First-principles data

Crystal, Symmetry, System, Method, Remark, Magnetic moment per atom [Bohr magnetons per atom], observed
FeZnTe2, P-4m2, +1.2% uniaxial strain along [110], rev-vdW-DF2, -, 0.00, -
CoPtCu, No. 156, -, PW91, -, 0.65, -
Ag2VO2F, No. 2, -, r2SCAN, -, 0.00, -
iron antimonate, No. 22, +1.6% (100) biaxial strain, r2SCAN+rVV10, -, 0.00, -
Rb2Cd3NiF10, No. 2, -, r2SCAN, -, 0.12, -
TiIn3O6, No. 146, -, LDA, -, 0.05, -
hexagonal iron germanide, No. 191, "+1.2% shear, axes [0001] and [1-100]", PBEsol, -, 0.64, "unstrained FeGe (cubic B20, P213): saturation moment per atom 0.5 μB"
PtFe, No. 221, -, r2SCAN, not the ground state, 1.77, PtFe (P4/mmm): saturation moment per atom 1.7 μB (magnetization)
TiVO4, No. 113, +1.5% (001) biaxial strain, LDA, -, 0.16, -
vanadium disulfide, -, "2D form, cell parameters taken from TaS2", WC, -, 0.28, -
Ru2CoNi, No. 156, -, BLYP, -, 0.45, -
CoNiCu, No. 44, -1.5% (100) biaxial strain, PBE, -, 0.76, -